Calculated properties

Al$_{2}$Mo$_{3}$W$_{3}$ (R32) was studied in PBEsol, where its elastic tensor component C$_{33}$ equals 410.6 GPa, its elastic tensor component C$_{44}$ equals 158.4 GPa, its VRH Poisson's ratio equals 0.268, its aggregate compressional wave velocity V$_{P}$ equals 5.971 km/s, its shear sound speed (polycrystalline) equals 3.363 km/s and its elastic-constant Debye temperature T$_{D}$ equals 451.4 K.
Within HISS+SOC, the (0 1 0) face of InLiF$_{3}$ (P$\bar{1}$) (9.5 Å film) is found to have a calculated E$_{g}$ of 0.0 eV.
HgPo (P3121) was studied in PBEsol, where its elastic tensor component C$_{44}$ equals 14.97 GPa, its VRH Poisson's ratio equals 0.297, its aggregate compressional wave velocity V$_{P}$ equals 1.995 km/s, its shear sound speed (polycrystalline) equals 1.073 km/s and its elastic-constant Debye temperature T$_{D}$ equals 112.5 K.
The point defect Va$_{\mathrm{Pt}}$ (q = 0) (next to 2 Fe, 6 Ni and 4 Pt) in Ni$_{5}$Pt$_{6}$Fe (Cmmm) (36-atom cell) was studied in HSE06, where its density of states N(E) averaged over approximately E$_{F}$ ± 0.4 eV equals 0.320 states/eV per atom, its DOS spin polarization near E$_{F}$ equals -28.69 %, its total magnetization of the cell equals 33.77 μ_B and its max. atomic spin moment m$_{s}$ equals 3.703 μ_B.
The (1 1 0) face of CoNbTa (Fmmm) (6.4 Å film) was studied in PBEsol, where its surface energy γ equals 3.0 J m-2.
hexagonal perovskite Nb$_{4}$Ba$_{5}$O$_{15}$ was studied in DD-PBE0, where its calculated E$_{g}$ equals 4.4 eV. In the lab, Nb4Ba5O15 (P-3m1) shows a band gap of 3.85 eV (layered perovskite).
Within SevenNet-0 (machine-learned potential), barium metatitanate (BaTiO$_{3}$) (C2/m) is found to have an E$_{f}$ of -3.1 eV per atom. When BaTiO3 (tetragonal, P4mm) is measured, the formation enthalpy is -1641 kJ/mol.
H substituting for O (next to 1 Al and 1 Si) in sillimanite (Al2SiO5) (Pnma) (1 in 20) was studied in HSE06, where its cell parameter a equals 7.640 angstrom, its cell parameter along the b axis equals 5.750 angstrom, its unit-cell edge length c equals 7.628 angstrom, its average distance from the dopant site to its 2 nearest neighbors equals 1.751 angstrom and its relative change in mean atomic volume equals 0.830 %.
Within PET-MAD-S 1.6 (machine-learned potential), SnCd$_{2}$SiP$_{4}$ (Ama2) is found to have a bulk modulus B of 66 GPa.
The (1 1 0) face of GaCo$_{2}$Ge (Fm$\bar{3}$m) (6.1 Å film) was studied in HSE12s (remark: doubtful: the cells may be in different spin or electronic states, so their differences needn't come from the stated change), where its work function Φ equals 4.2 eV.
Within PBEsol, the (001) surface of Y3Ag8 (C2/m) (10.9 Å film) is found to have a surface energy γ of 1.3 J m-2.
The (1 1 0) face of ZrHf$_{2}$C$_{3}$ (I4/mmm) (6.9 Å film) was studied in HSE06, where its density of states N(E) averaged over approximately E$_{F}$ ± 0.2 eV equals 0.106 states/eV per atom.
The (1 1 0) face of Zn$_{3}$S$_{2}$Se (Cmc2$_{1}$) (3.8 Å film) was studied in HSE12s, where its ionization potential (IP) equals 7.0 eV.
FeMnAs (F$\bar{4}$3m) was studied in r2SCAN (remark: doubtful), where its mean atomic volume equals 15 Å3/atom. When FeMnAs (P4/nmm) is measured, the volume is 14.00 Å³/atom (diffraction).
The (1 0 0) face of Pd$_{2}$SrGe$_{2}$ (I4/mmm) (6.6 Å film) was studied in PBEsol, where its work function Φ equals 3.7 eV.
The point defect Va$_{\mathrm{Au}}$ (q = 0) (14-fold site) in Al$_{2}$Au$_{4}$YMg (R$\bar{3}$m) (32-atom cell) was studied in HSE06, where its density of states N(E) averaged over approximately E$_{F}$ ± 0.4 eV equals 0.303 states/eV per atom.
The point defect Va$_{\mathrm{Mg}}$ (q = 0) in In$_{8}$NiMg$_{2}$ (P4/mmm) (33-atom cell, from the pure elements) was studied in PBEsol, where its energy of formation equals 0.4 eV.
A (110) film of MnFe2PdNi2 (about 7 Å thick, with Pt for the outermost Mn) was studied in mBEEF, where its net magnetic moment μ equals 1.7 μ_B/atom.
The (10$\bar{1}$1) face of α-rhombohedral elemental boron (8.0 Å film) was studied in WC, where its work function Φ equals 4.8 eV. Experiment gives B (amorphous) a work function of 4.45 eV.
The point defect Se$_{\mathrm{P}}$ (8-fold site) in Pd$_{4}$Zr$_{3}$P$_{4}$ (Immm) (1 in 12) was studied in r2SCAN, where its density of states N(E) averaged over approximately E$_{F}$ ± 0.4 eV equals 0.373 states/eV per atom.
In$_{2}$Ce$_{3}$LaGe$_{4}$ (Amm2) was studied in r2SCAN (remark: doubtful), where its mixing energy relative to La$_{2}$InGe$_{2}$ and Ce$_{2}$InGe$_{2}$ in the P4/mbm structure equals 1.527 meV atom⁻¹.
Within r2SCAN+SOC, the point defect Cl$_{\mathrm{S}}$ (next to 3 Sn) in Sn$_{3}$WS$_{4}$Se$_{4}$ (R3m) (1 in 8) (remark: doubtful: the average over energy may be far from the value at the Fermi level itself, and can even change the other way) is found to have a density of states N(E) averaged over approximately E$_{F}$ ± 0.4 eV of 0.327 states/eV per atom.
The (1 1 0) face of Al$_{3}$ZnY$_{4}$ (P4/mmm) (5.0 Å film) was studied in HSEsol (remark: doubtful), where its density of states N(E) averaged over approximately E$_{F}$ ± 0.2 eV equals 0.591 states/eV per atom.
The (0 1 0) face of Rh$_{5}$V (Cmmm) (11.2 Å film) was studied in r2SCAN, where its average nearest-neighbor distance ⟨d$_{NN}$⟩ equals 2.575 angstrom, its extent of the slab's atomic coordinates along the surface normal equals 9.183 angstrom and its minimum atomic pair distance r$_{min}$ equals 2.523 angstrom.
Within BLYP, triiron tetrasulfide (Fe$_{3}$S$_{4}$) (C2/m) is found to have a calculated E$_{g}$ of 0.0 eV.
Within HSE06, the point defect Va$_{\mathrm{Al}}$ (q = 0) in AlInAg$_{2}$Pd$_{2}$Zr$_{2}$ (P$\bar{4}$m2) (32-atom cell) is found to have a density of states N(E) averaged over approximately E$_{F}$ ± 0.4 eV of 0.365 states/eV per atom.
The (1 0 0) face of PbCa$_{4}$Te$_{5}$ (I4/mmm) (9.0 Å film) was studied in PBEsol, where its electron affinity (EA) equals 3.3 eV.
Within WC, the (1 0 0) face of Pb$_{5}$Se$_{2}$Te$_{3}$ (Immm) (8.9 Å film) (remark: doubtful: it includes the strain energy of another functional's geometry) is found to have a surface energy γ of 0.4 J m-2.
YAu3 (Pmmn) was studied in r2SCAN, where its elastic-constant Debye temperature T$_{D}$ equals 175.3 K.
The (0 0 1) face of rocksalt indium(II) selenide (11.6 Å film) was studied in HSE12s (remark: doubtful: it includes the strain energy of another functional's geometry), where its surface energy γ equals 0.2 J m-2.
Within PBEsol, the (1 1 0) face of VNi$_{2}$P$_{3}$ (Pmc2$_{1}$) (9.0 Å film) is found to have a density of states N(E) averaged over approximately E$_{F}$ ± 0.2 eV of 0.517 states/eV per atom.
The (1 1 0) face of FeCrVSi (F$\bar{4}$3m) (6.0 Å film) was studied in PBEsol, where its calculated E$_{g}$ equals 0.0 eV.